Simulation summary

formula; space group; system; lab value; method; remark; result
SrBeSbH; P3m1; -; -; r2SCAN; -; "ρ 4.75 g/cm^3; cohesive energy (E_coh) 3.35 eV atom⁻¹"
ZnGa2SiSb4; I-4; -; -; HSE06+D3; -; ΔEf -0.07 eV atom⁻¹
Li2PdSb; F-43m; -; -; r2SCAN; -; bulk modulus B0 73 GPa
Pd2ZnAl2; P-3m1; -; -; r2SCAN; -; "shear modulus 53 GPa; elastic modulus 140 GPa"
Pb2VO4; I4/mmm; -; -; r2SCAN; the magnetic order is undecided; "maximum local magnetic moment 0.76 μB; saturation magnetic polarisation Js 0.00 T"
tetragonal LaVO4; I41/amd; -; -; HSE06; -; computed smallest valence-to-conduction band separation at the same k-point 4.61 eV
MnSc2CrO7; C2/m; -; -; r2SCAN; -; total magnetic moment per atom 0.45 μB/atom
Cs3Bi2I6Cl3; P-3m1; -; -; PBE; -; ΔEf -1.16 eV atom⁻¹
Sr2CuF6; Cmce; -; volume = 14.88 Å³/atom (diffraction); r2SCAN+rVV10; -; cell volume per atom 14.7 Å³/atom
CeRhAs; P-6m2; -; -; r2SCAN; -; total magnetic moment per atom 0.00 μB/atom
Co3P; I-4; -; -; PBE; -; "ρ 8.01 g/cm^3; decomposition energy ΔEd (compound minus competing phases) 89 meV per atom; cohesive energy (E_coh) 4.98 eV atom⁻¹; total DOS at the Fermi energy 1.06 per eV per atom"
KFePdF6; P4/nmm; -; -; r2SCAN+U; -; total magnetic moment per atom 0.33 μB/atom
CsBr; Cmcm; -; CsBr (Pm-3m): formation enthalpy = -2.103 eV/atom (298.15 K, evaluated thermochemical data); HSEsol; -; ΔEf -1.91 eV atom⁻¹
BiHgO2I; C2/c; -; -; r2SCAN+rVV10; -; ΔEf -0.84 eV atom⁻¹
FeSi2; P4/mmm; -; -; r2SCAN+rVV10; -; "maximum local magnetic moment 0.18 μB; saturation magnetic polarisation Js 0.05 T; abs((N_↑ − N_↓)/(N_↑ + N_↓)) at EF 73 %; energy gain of the FM state over the most stable alternative spin configuration 0.1 meV per magnetic atom"
TiWC2; P63/mmc; compare: mixture; -; PBE against the same mixture; -; energy above the competing phase assemblage with the Perdew-Burke-Ernzerhof functional -9 meV per atom